Simulation summary

compound & symmetry & case & method & remark & result & experiment \\
\hline
hexagonal VCo₇ & No. 187 & neutral vanadium-on-Co antisite defect (site 2 of 3), 24-atom simulation cell & r2SCAN meta-GGA & doubtful & electronic DOS in a window of about ±0.4 eV centered on the Fermi energy 0.904 states/eV per atom; degree of spin polarisation around EF -45.56 %; total spin magnetic moment of the cell 23.55 Bohr magnetons; largest local magnetic moment (spin contribution) 1.895 Bohr magnetons & - \\
cubic Mn₂₈Co & No. 217 & - & TM & doubtful & electronic DOS in a window of about ±0.4 eV centered on the Fermi energy 1.067 states/eV per atom; degree of spin polarisation around EF 11.01 %; largest local magnetic moment (spin contribution) 3.422 Bohr magnetons & - \\
beta-molybdenum digermanide & No. 139 & substitutional Lu impurity at the Mo site, 1/9 substitution & r2SCAN meta-GGA & - & electronic DOS in a window of about ±0.4 eV centered on the Fermi energy 0.272 states/eV per atom & - \\
tetragonal SrPdSb & No. 109 & - & DFT-LDA & - & electronic DOS in a window of about ±0.4 eV centered on the Fermi energy 0.454 states/eV per atom & - \\
rhombohedral Ba₈RhAu₄ & No. 166 & neutral Rh-on-Au antisite defect (site 1 of 2), 26-atom simulation cell & r2SCAN meta-GGA & - & electronic DOS in a window of about ±0.4 eV centered on the Fermi energy 0.734 states/eV per atom & - \\
Ba2SrAu6 & P-31m & neutral Ba vacancy, 27-atom cell & HSE06 hybrid DFT & doubtful: the average over energy may be far from the value at the Fermi level itself, and can even change the other way & electronic DOS in a window of about ±0.4 eV centered on the Fermi energy 0.249 states/eV per atom & - \\
cubic Fe₃Ge & No. 225 & - & DFT-LDA & - & electronic DOS in a window of about ±0.4 eV centered on the Fermi energy 0.885 states/eV per atom; degree of spin polarisation around EF -32.71 %; largest local magnetic moment (spin contribution) 2.625 Bohr magnetons & Fe3Ge (Pm-3m): ordered moment = 2.2 μB (for Fe, by magnetisation measurements) \\
NbSe2 & P63/mmc & Hf substituting for Nb (site 1 of 2), 1 in 12 & HSE03 & - & electronic DOS in a window of about ±0.4 eV centered on the Fermi energy 0.537 states/eV per atom & - \\
rhombohedral BaZn₂Al & No. 166 & neutral Al-on-Zn antisite defect, 32-atom simulation cell & DFT (PBEsol) & - & electronic DOS in a window of about ±0.4 eV centered on the Fermi energy 0.631 states/eV per atom & - \\
orthorhombic Sc₅Co₂As & No. 69 & neutral vacant Sc site (9-fold site), 32-atom simulation cell & HSE06 hybrid DFT & - & electronic DOS in a window of about ±0.4 eV centered on the Fermi energy 0.598 states/eV per atom & - \\
HfNb2Mo3 & P4/mmm & Ti substituting for Nb, 1 in 8 & r2SCAN meta-GGA & - & electronic DOS in a window of about ±0.4 eV centered on the Fermi energy 1.068 states/eV per atom & - \\
VPt14Zn & P4/mmm & Pd substituting for Pt (site 1 of 5), 1 in 28 & HISS & - & electronic DOS in a window of about ±0.4 eV centered on the Fermi energy 0.672 states/eV per atom & - \\
Ti4GeC2Bi & P-6m2 & neutral Bi-on-Ti antisite (site 2 of 2), 32-atom cell & vdW-DF3-opt2 & - & electronic DOS in a window of about ±0.4 eV centered on the Fermi energy 0.599 states/eV per atom & - \\
cubic Cr₂₃C₆ & No. 225 & substitutional Mg impurity at the Cr site (4-fold site), 1/23 substitution & SCAN & - & electronic DOS in a window of about ±0.4 eV centered on the Fermi energy 0.831 states/eV per atom & - \\
monoclinic La₆GeSe₅ & No. 12 & - & r2SCAN+SOC & - & electronic DOS in a window of about ±0.4 eV centered on the Fermi energy 0.497 states/eV per atom & - \\
VIr2Co & P4/mmm & Ti substituting for V, 1 in 8 & r2SCAN meta-GGA & - & electronic DOS in a window of about ±0.4 eV centered on the Fermi energy 0.600 states/eV per atom & - \\